| compound | symmetry | method | remark | total magnetic moment per atom [Bohr magnetons per atom] | experiment |
|---|---|---|---|---|---|
| rhombohedral Bi$_{6}$IO$_{12}$ | R-3 | r2SCAN+rVV10 | the magnetic order is undecided | 0.05 | - |
| W2C | P-31m | PBEsol | - | 0.00 | - |
| tetragonal potassium bismuth oxide KBiO$_{3}$ | I4/mcm | r2SCAN | - | 0.00 | - |
| monoclinic hafnium tungsten oxide HfW$_{2}$O$_{8}$ | C2/c | r2SCAN | - | 0.00 | - |
| rhombohedral sodium yttrium sulfide NaYS$_{2}$ | R-3m | r2SCAN | - | 0.00 | - |
| GaAlP2 | P-4m2 | r2SCAN | - | 0.00 | - |
| orthorhombic cesium bismuth zinc telluride CsBiZnTe$_{3}$ | Cmcm | r2SCAN+rVV10 | - | 0.00 | - |
| orthorhombic cadmium aluminum bismuth telluride CdAlBiTe | Pmn2$_{1}$ | r2SCAN | - | 0.00 | - |
| Tl2Cu2SnTe4 | Fmm2 | r2SCAN | - | 0.00 | - |
| orthorhombic intermetallic Y$_{2}$Ir$_{2}$Zn | Immm | r2SCAN | - | 0.00 | - |
| Sc3Bi2Te | I4/mmm | r2SCAN | - | 0.00 | - |
| cubic intermetallic PdAu$_{7}$ | Fm-3m | r2SCAN | - | 0.00 | - |
| rhombohedral Ge$_{5}$Se$_{6}$ | R-3m | r2SCAN+D4 | - | 0.00 | - |
| monoclinic calcium zinc germanide Ca$_{3}$ZnGe$_{3}$ | C2/m | r2SCAN | - | 0.00 | - |
| pyrite-type SiP$_{2}$ | Pa-3 | r2SCAN | - | 0.00 | - |
| Pm6HgS4 | Cmcm | r2SCAN+rVV10 | 4f moments left out; the magnetic order is undecided | 0.07 | - |
| orthorhombic intermetallic SmCoGa$_{2}$ | Cmmm | r2SCAN | 4f moments left out | 0.00 | - |
| monoclinic silver tin phosphide Ag$_{3}$SnP$_{7}$ | P2$_{1}$/m | r2SCAN | - | 0.00 | - |
| monoclinic Ca$_{2}$Li$_{3}$SbO$_{6}$ | C2/m | r2SCAN0 | - | 0.00 | - |
| orthorhombic NbRbTeO$_{6}$ | Imma | r2SCAN | - | 0.00 | - |
| CuCo4GaSe8 | F-43m | r2SCAN | - | 0.00 | - |
| ZnIn2Te4 | P2/m | r2SCAN+rVV10 | - | 0.00 | - |
| SrCa3La2As2O12 | P1 | r2SCANh | - | 0.00 | - |
| zinc-blende BePo | F-43m | r2SCAN | - | 0.00 | - |
| Sc2HCl2 | C2/m | r2SCAN | the magnetic order is undecided | 0.14 | - |
| Mn2CoGa | Imm2 | r2SCAN | the magnetic order is undecided | 0.00 | Mn2CoGa (F-43m): saturation moment per atom = 0.525 μB (5 K, magnetometry) |
| ScAuSi | P-6m2 | r2SCAN | - | 0.00 | - |
| kyawthuite (BiSbO$_{4}$) | C2/c | HSE06 | - | 0.00 | - |
| monoclinic ordered Sr$_{0.5}$Ca$_{0.5}$TiGeO$_{5}$ | P2$_{1}$ | r2SCAN | - | 0.00 | - |
| rhombohedral magnesium zirconium carbide MgZr$_{4}$C$_{3}$ | R-3m | r2SCAN | - | 0.00 | - |
| trigonal intermetallic Rh$_{2}$Au | P-3m1 | r2SCAN | - | 0.00 | - |
| CoPd5 | Cmmm | r2SCAN | - | 0.66 | - |